Calculated properties

orthorhombic Au3Sn (Pmmn, #59) / MACE-MPA-0 (machine-learned potential) / average volume per atom: 19.7 A^3/atom
rock-salt CdTe (Fm-3m, #225), (111) biaxial strain, ε = -1.5% / LAK / average volume per atom: 29.9 A^3/atom; vs experiment: unstrained CdTe (F-43m): volume 34.01 Å³/atom (diffraction)
tetragonal SrMgAg5 (I-4m2, #119), (001) biaxial strain, ε = -1% / PBEsol / average volume per atom: 19.7 A^3/atom
tetragonal Fe4IrAl5 (P4/mmm, #123) / SevenNet-l3i5 (machine-learned potential) / average volume per atom: 12.1 A^3/atom
monoclinic TlCu3Se2 (C2/m, #12) / r2SCAN+SOC / average volume per atom: 19.6 A^3/atom
cubic Sn (Pm-3n, #223) / r2SCAN / average volume per atom: 27.8 A^3/atom; vs experiment: Sn (I41/amd): volume 27.05 Å³/atom (diffraction)
Y3InN2 (P63/mmc), at 4 GPa / TM / average volume per atom: 18.1 A^3/atom
AlB2-type CrB2 (P6/mmm, #191) / r2SCAN+rVV10 (remark: doubtful) / average volume per atom: 7.8 A^3/atom; vs experiment: volume 7.82 Å³/atom (diffraction)
cubic CoNi5S8 (F-43m, #216), [110] axis strained uniaxially by +1.6% / PET-MAD-S 1.6 (machine-learned potential) / average volume per atom: 14.7 A^3/atom
HfNbMn3Ge4 (Fmm2) / PBEsol / average volume per atom: 14.4 A^3/atom
tetragonal TaAu5 (P4/mmm, #123) / r2SCAN / average volume per atom: 17.5 A^3/atom
Co3CuNi4 (P4/mmm) / r2SCAN / average volume per atom: 10.7 A^3/atom
monoclinic Pd3PtNi6 (Pm, #6), 54% unlike-species pairs, Pm ordering / r2SCAN / average volume per atom: 12.6 A^3/atom
fluorite-type AuAl2, (111) biaxial strain, ε = -2% / MACE-MPA-0 (machine-learned potential) / average volume per atom: 18.1 A^3/atom; vs experiment: unstrained AuAl2 (Fm-3m): volume 18.00 Å³/atom (diffraction)
trigonal Mo2TaV3C4 (P-3m1, #164) / PBEsol / average volume per atom: 11.2 A^3/atom
monoclinic Zn8AlGa (C2/m, #12), (001) biaxial strain, ε = -1.5% / r2SCAN+D4 / average volume per atom: 14.5 A^3/atom
Mg2AgF5 (Cmcm) / r2SCAN / average volume per atom: 12.4 A^3/atom
rhombohedral HfTi2Mo2N5 (R-3m, #166) / HSE06 / average volume per atom: 10.0 A^3/atom
tetragonal Zr2FeIr (P4/mmm, #123) / MACE-MPA-0 (machine-learned potential) / average volume per atom: 17.3 A^3/atom
AgCd2GaSe4 (Cm) / SevenNet-0+D3(BJ) (machine-learned potential) / average volume per atom: 26.7 A^3/atom
hexagonal FePtAl (P6_3/mmc, #194) / r2SCAN / average volume per atom: 14.0 A^3/atom
tetragonal Mn3N2 (I4/mmm, #139) / PET-OMat-S (machine-learned potential) (remark: not the ground state) / average volume per atom: 9.7 A^3/atom
orthorhombic HfTi3C2N2 (Pmmm, #47), (001) biaxial strain, ε = +0.5% / GFN1-xTB (tight binding) / average volume per atom: 10.1 A^3/atom
trigonal V2Pt3S4Se6 (P3m1, #156), (0001) biaxial strain, ε = -0.75% / rev-vdW-DF2 / average volume per atom: 19.8 A^3/atom